Simulation summary

HoPt3 (Pm-3m, No. 221) by DFT-PBE -> mass density 17.97 g/cm3, decomposition energy (negative if stable) -122 meV/atom, N(E_F) 0.80 per eV per atom
Ba7Gd2O10 (R-3m, No. 166) by DFT-r2SCAN -> highest magnetic moment on any atom 6.86 μB, μ_0M 0.00 T, lowest energy among non-FM spin configurations, referenced to FM -3 meV per magnetic atom
La2O2Te (I4/mmm, No. 139) by an optimally tuned hybrid (PBE-based) -> SR exact-exchange weight from optimal tuning 31.9 %, quadratic spread of the Wannier function used to tune the functional 3.46 Å²
PdSeS (Pca21) by DFT-HSE06 -> calculated E_g (direct) 1.50 eV; vs experiment: PdSeS (alloy, Pbca): band gap 0.65 eV
BaCdTl (P63/mmc, No. 194) by DFT-r2SCAN -> volume per atom 33.6 Å3/atom
MnOs2B2 (P4/mbm) by DFT-r2SCAN -> volume per atom 10.6 Å3/atom
TiMo3Mn2B4 (Amm2, No. 38) by DFT-r2SCAN -> net magnetic moment μ 0.00 μ_B/atom
Cr2VO6 (C2/m) by r2SCAN+U -> enthalpy of formation -2.23 eV/atom
Co2Pt (Immm) by DFT-r2SCAN -> mass density 13.84 g/cm3, decomposition energy (negative if stable) 71 meV/atom, E_coh 5.10 eV/atom, N(E_F) 0.98 per eV per atom
RbBaInTe3 (Cmcm, No. 63) by DFT-PBE -> net magnetic moment μ 0.00 μ_B/atom
Li2Pt3S4 (Immm, No. 71) by DFT-r2SCAN -> mass density 7.84 g/cm3, decomposition energy (negative if stable) 47 meV/atom, E_coh 4.38 eV/atom
Mg(BF4)2 (P-3m1, No. 164) by vdW-DF-cx -> calculated smallest direct bandgap minus fundamental bandgap of an isolated layer 0.00 eV, single-layer E_vac − E_VBM (E_vac − E_F for a metal) 10.71 eV, vacuum level offset ΔE_vac between the two sides of an isolated layer 0.00 eV, calculated bulk-to-monolayer band-gap widening -0.35 eV, areal magnetization of an isolated monolayer 0 μB per nm²